## hexagonal HfMoN2 [P-6m2]
PET-OMat-S (machine-learned potential) results
elastic constant C44: 164.3 GPa
Poisson's ratio (Hill average): 0.274
longitudinal speed of sound in a polycrystal: 6.426 km/s
transverse speed of sound in a polycrystal: 3.584 km/s
elastic Debye temperature: 532.7 K

## hexagonal Sm2Mn12P7 [P-6]
DFT-PBE results
remark: 4f levels left out
theoretical gap between filled and empty bands at the mesh's k-points, which can be wider than the band gap (0 if under 0.1 eV): 0.00 eV

## double perovskite strontium copper tellurate
PBE+U+D3(BJ) results
largest spin moment on one atom: 0.758 μB
experimental value: ordered moment 0.69 μB (for Cu, at 1.5 K, by neutron diffraction)

## monoclinic IrAl3 [C2/m], at the lattice parameters of NiAl3
DFT-PBEsol results
mean distance to the nearest neighbour: 2.607 Å
mean distance from the Ir site to its 12 nearest neighbours: 2.688 Å

## rhombohedral LiAgTaNbO6 [R3], at the lattice parameters of NaLiTaNbO6
DFT-PBE results
remark: doubtful
hole mass (harmonic mean over directions): 2.012 m_e

## trigonal ordered Sn0.25Si0.25Ge0.5 [P3m1]
DFT-PBEsol results
formation energy: 0.09 eV/atom

## Mn2CoAuSb2 [R3m]
PET-OMat-S (machine-learned potential) results
shear modulus (Hill average): 36.26 GPa
Young's modulus (Hill average): 96.56 GPa
elastic constant C11: 141.1 GPa
elastic constant C12: 72.98 GPa
elastic constant C13: 70.17 GPa
elastic constant C33: 150.9 GPa

## orthorhombic ordered Ti0.75Zr0.25Si [Pmmm]
DFT-PBEsol results
density: 4.809 g/cm³
mean distance to the nearest neighbour: 2.633 Å
lattice constant a: 3.688 Å
lattice constant b: 4.251 Å
lattice constant c: 7.646 Å
mean distance from the Zr site to its 12 nearest neighbours: 2.807 Å

## PtNiSi2 [Pmc21]
DFT-PBEsol results
density of states within about 0.2 eV of the Fermi level: 0.247 states/eV per atom

## Pb3GeSn2 [P3m1]
WC results
density of states within about 0.2 eV of the Fermi level: 0.193 states/eV per atom

## cubic MnRh2O4 [Fd-3m]
DFT (r2SCAN) results
largest spin moment on one atom: 4.377 μB

## orthorhombic InGaAlN3 [Imm2], +3.6% (001) biaxial strain, out-of-plane dimension fixed
DFT-PBEsol results
mean electron effective mass: 0.12 m_e

## orthorhombic Ti2Sn3O10 [Cmmm]
DFT-PBE results
lowest optical phonon at the zone centre (negative if imaginary): 62.46 cm⁻¹

## orthorhombic CdMnNb2O7 [Ima2]
DFT (r2SCAN) results
net magnetic moment: 0.00 μB/atom

## tetragonal Sr2HfSnO6 [P4/m]
DFT-PBE results
elastic Debye temperature: 502.8 K

## HgCd3S3Se [P3m1], on the lattice of HgZn3S3Se
DFT-PBE results
mean distance to the nearest neighbour: 2.428 Å
mean distance from the Cd site to its 4 nearest neighbours: 2.429 Å

## cubic Sr3PCl3 [Pm-3m]
PET-OMat-S (machine-learned potential) results
longitudinal speed of sound in a polycrystal: 4.610 km/s
transverse speed of sound in a polycrystal: 2.718 km/s
elastic Debye temperature: 283.3 K

## orthorhombic Hf3Nb [Pmm2], at the lattice parameters of Hf3Zr
DFT-PBE results
density of states within about 0.2 eV of the Fermi level: 1.266 states/eV per atom
mean Fermi velocity: 2.760 10⁵ m/s

## hexagonal Mn3Co3AsP2 [P-62m], +4.5% shear deformation between [1-100] and [11-20]
PET-OMat-S (machine-learned potential) results
energy relative to the unstrained cell: 6.159 meV/atom
shear stress: 3.684 GPa

## Ga2NP [P-4m2]
GW (G0W0 from PBE) results
theoretical band gap: 1.08 eV

## hexagonal YPbPI2 [P-6m2]
rVV10 results
volume: 42.4 Å³/atom

## tetragonal InBP2 [P-4m2]
DFT (LDA) results
formation energy: 0.02 eV/atom

## orthorhombic InGa2AlSb4 [Pmm2], ε_biax = -0.8% in the (001) plane
DFT (LDA) results
volume: 29.5 Å³/atom

## Al2TaNbO8 [C2]
DFT (r2SCAN) results
mean distance from the Al site to its 8 nearest neighbours: 2.187 Å